DFT results

Calculations on HfO₂ (Pca2₁, orthorhombic) with r²SCAN yield a distance from O to its farthest first-shell neighbor of 2.234 angstrom.
Calculations on Sr3Sc2O6 (I4/mmm) (+2.4% biaxial strain in the (001) plane, other dimensions held) with HSE06 yield a computed direct band gap of 4.055 eV.
Calculations on Zr₂Co₂Sn (Cmmm, orthorhombic) with MACE-MPA-0 (machine-learned potential) yield a formation enthalpy of -0.42 eV atom⁻¹.
With HISS, we obtain for Nb₄V₃Mo₂ (P3̄m1, trigonal) a computed bandgap of 0.00 eV.
With HSE12, we obtain for Ag₂AuTlTiS₄ (P4̄2m, tetragonal) a computed bandgap of 2.39 eV.
Calculations on Sr2Sb2O2S3 (C2/m) (-2.4% biaxial strain in the (001) plane) with r²SCAN yield an energy relative to the unstrained structure of 9.571 meV per atom and an average of the two in-plane principal stresses (tension taken as positive) of -3.025 GPa.
With PET-OMat-S (machine-learned potential), we obtain for ordered Ba₀.₅Ca₀.₅ZnGe (Imm2, orthorhombic) a modulus of rigidity (Hill average) of 26.62 GPa, a Hill Young's modulus E_H of 66.00 GPa, a highest Γ-point phonon frequency of the simulation cell of 223.5 cm-1, a formation energy referenced to the P63/mmc phases of BaZnGe and CaZnGe of 31.43 meV per atom, a ν_H of 0.240 and a longitudinal sound speed in the polycrystalline material of 3.986 km s⁻¹.
With r²SCAN, we obtain for CuAl2-type Ta₂Ni (I4/mcm, tetragonal) (-3% biaxial strain in the (001) plane) a lowest zone-centre optic mode frequency (negative when imaginary) of 78.53 cm-1.
With r²SCAN, we obtain for HfSn₂S₃Se₃ (R3, rhombohedral) a computed direct band gap of 1.132 eV.
Calculations on Heusler MnRu₂Sn with HSE06 (remark: not the ground state) yield a lowest zone-centre optic mode frequency (negative when imaginary) of 147.6 cm-1.
With r²SCAN, we obtain for Ta3VW2C3 (P3m1) a DOS within ~0.2 eV of E_F of 0.381 states/eV per atom.
Calculations on ZnHfN₂ (R3̄m, rhombohedral) with PBEsol yield a formation enthalpy of -1.03 eV atom⁻¹.
Calculations on Li₂YO₆I (R3̄, rhombohedral) with SevenNet-0+D3(BJ) (machine-learned potential) (remark: without LO-TO splitting) yield a highest phonon wavenumber at q = 0 (without LO–TO splitting) of 675 cm-1.
With r²SCAN, we obtain for Cu2Sb-type MnAlGe (-2% uniaxial strain along [001]) a total magnetic moment per atom of 0.78 μB/atom. Experimentally, unstrained MnAlGe (Cu2Sb type, P4/nmm) has a saturation moment per atom of 0.567 μB.
With PBEsol+D3(BJ), we obtain for AgInSnTe₂Se₂ (P1, triclinic) (remark: doubtful: it includes the strain energy of another functional's geometry) a formation energy referenced to the I4̄ phases of AgInSnTe₄ and AgInSnSe₄ of 6.165 meV per atom.
Calculations on SnTi3CGe3 (P3m1) with SevenNet-0 (machine-learned potential) yield a lowest zone-centre optic mode frequency (negative when imaginary) of -78.08 cm-1.
Calculations on chalcopyrite MgGeAs₂ (at 4.5 GPa) with LDA yield an average volume per atom of 22.5 Å³ per atom.
Calculations on Ta₂TiMo₉ (Immm, orthorhombic) with EAM (force field) yield an incompressibility of 233 GPa.
Calculations on Lu₄N₂O₃ (C2/m, monoclinic) with r²SCAN+D3(BJ)-ATM (remark: doubtful: it includes the strain energy of another functional's geometry) yield a formation enthalpy of -2.87 eV atom⁻¹.
With LDA, we obtain for Al₃P₂As (Pmn2₁, orthorhombic) (remark: without LO-TO splitting) a highest phonon wavenumber at q = 0 (without LO–TO splitting) of 454 cm-1.
Calculations on Au₄Li (I4/mmm, tetragonal) (on the lattice of Au4Cu) with r²SCAN+D4+SOC yield a DOS within ~0.2 eV of E_F of 0.305 states/eV per atom.
Calculations on ordered K₀.₂Na₀.₈Br (R3̄m, rhombohedral) (on the lattice of KNa4Cl5) with DD-r²SCANH+SOC yield a computed direct band gap of 7.490 eV.
With PBEsol, we obtain for LuInSe₂ (R3m, rhombohedral) (remark: without LO-TO splitting) a highest phonon wavenumber at q = 0 (without LO–TO splitting) of 165 cm-1.
Calculations on RbK₄CuO₂Te (P4/mmm, tetragonal) (on the lattice of RbK4CuO2Se) with HSE06 yield a computed direct band gap of 2.644 eV.
Calculations on fergusonite LaNbO₄ (C2/c, monoclinic) (-0.8% uniaxial strain along [001]) with SevenNet-0 (machine-learned potential) yield an average volume per atom of 14.5 Å³ per atom. In experiments on unstrained LaNbO4 (C2/c), the volume is 13.95 Å³/atom (diffraction).
Calculations on SnWMoTe₆ (Cm, monoclinic) with r²SCAN+rVV10 yield a ρ of 7.674 g/cm³, a mean NN distance of 2.760 angstrom, a cell length a of 17.17 angstrom, a unit cell dimension b of 3.618 angstrom, a c lattice constant of 8.185 angstrom and a β (conventional cell) of 97.77 degrees.
With PBEsol, we obtain for scheelite-type CaMoO₄ (+1.5% uniaxial strain along [110]) an energy relative to the unstrained structure of 0.849 meV per atom and an applied uniaxial stress (σ > 0 for tension) of 1.410 GPa.
Calculations on NbO (P4/nmm, tetragonal) with HSE06 yield a DOS within ~0.2 eV of E_F of 0.539 states/eV per atom and a mean carrier speed at the Fermi energy of 4.192 10⁵ m/s.
Calculations on In4GaAsSb4 (R3m) with optB88-vdW yield a computed bandgap of 0.00 eV.
With PET-OMat-S (machine-learned potential), we obtain for BaHfBi₂ (R3̄m, rhombohedral) (+2% biaxial strain in the (0001) plane, other dimensions held) an energy relative to the unstrained structure of 7.667 meV per atom and an average of the two in-plane principal stresses (tension taken as positive) of 1.678 GPa.
Calculations on Hf2PdPt3 (P4mm) with r²SCAN yield a ρ of 16.98 g/cm³, a mean NN distance of 2.781 angstrom, a cell length a of 3.434 angstrom, a c lattice constant of 8.695 angstrom and an avg. NN distance at the Pt site (10 neighbors) of 2.850 angstrom.
With optB88-vdW, we obtain for AlNbO₄ (F4̄3m, cubic) an average volume per atom of 24.4 Å³ per atom.